Simulation summary

cubic calcium titanium oxide (Pm-3m) | SevenNet-0 (machine-learned potential) | shear modulus (Hill average): 97.69 GPa | Young's modulus (Hill average): 247.3 GPa | elastic constant C11: 322.0 GPa | elastic constant C12: 103.0 GPa | elastic constant C44: 90.53 GPa [measured: CaTiO3 (perovskite, Pnma): shear modulus 104 GPa (isotropic aggregate)]
triclinic Mn4Al11, +3.6% (100) biaxial strain | DFT-PBE | lattice constant a: 4.947 Å | lattice constant b: 5.227 Å | lattice constant c: 9.085 Å | density: 3.859 g/cm³ | mean distance to the nearest neighbour: 2.497 Å | shortest distance from Al to its first shell of neighbours: 2.397 Å [measured: Mn4Al11 (P-1): a = 5.088, b = 8.844, c = 5.056 Å (single crystal, 295 K, single-crystal XRD, on the paper's own axes)]
HfZrWN3 (P3m1) | DFT-PBE | volume: 11.3 Å³ per atom
AlBNP (P-6m2) | PBE+D3(BJ) | bulk modulus: 85 GPa
Bi2Te3-type diindium tritelluride | DFT (LDA) (remark: doubtful: it includes the strain energy of another functional's geometry) | formation energy: -0.24 eV per atom [measured: In2Te3 (F-43m): formation enthalpy -192 kJ/mol, or -0.398 eV/atom]
ordered Hg0.4Cd0.6S0.4Se0.6 (R3m) | Stillinger-Weber (force field) | volume: 26.6 Å³ per atom
LiAlNCl (R3m) | PBE+D3(BJ) (remark: without LO-TO splitting) | highest zone-center phonon frequency: 642 cm⁻¹
TeCrO6 (P4cc), at 2.5 GPa | DFT-PBEsol (remark: doubtful: the gap is so narrow that the bands may be crossed or inverted) | computed band gap: 0.05 eV
ordered Mg0.5Zn0.5O (P4/mmm), -1% axial strain in the [100] direction | PET-OMAD-S (machine-learned potential) | energy relative to the unstrained cell: 0.801 meV/atom | uniaxial stress, positive in tension: -2.757 GPa
Li4CoF7 (F-43m) | DFT-PBE | lattice constant a: 8.365 Å | density: 2.493 g/cm³ | mean distance to the nearest neighbour: 1.855 Å | shortest distance from Li to its first shell of neighbours: 1.786 Å | longest distance from Li to its first shell of neighbours: 1.894 Å
W2NbCN2 (Pm) | DFT-PBE | density of states within about 0.2 eV of the Fermi level: 0.343 states/eV per atom
KLuAg8Sb4 (C2/m), P = 1.5 GPa | DFT-PBE | lattice constant a: 16.61 Å | lattice constant b: 4.576 Å | lattice constant c: 8.496 Å | density: 8.348 g/cm³ | mean distance to the nearest neighbour: 2.878 Å | shortest distance from K to its first shell of neighbours: 3.282 Å